DFT results

cubic Al (Fm-3m) by PBEsol => average volume per atom 16.2 Å3/atom [experiment: volume = 16.41 Å³/atom (diffraction)]
Mg2ZnO3 (Immm), (010) surface, 8.6 Å film by r2SCAN+rVV10 => surface energy per unit area 1.19 J/m^2
cubic Al3Ag(111) surface (Pm-3m), 9.3 Å thick film by PET-OMAD-S (machine-learned potential) => surface energy per unit area 0.75 J/m^2
trigonal Al6As5P(10-10) surface (P31m), 12.0 Å thick film by PBE => mean nearest-neighbour distance 2.426 angstrom, vertical distance between the film's topmost and bottommost nuclei 10.47 angstrom, minimum atomic pair distance r_min 2.374 angstrom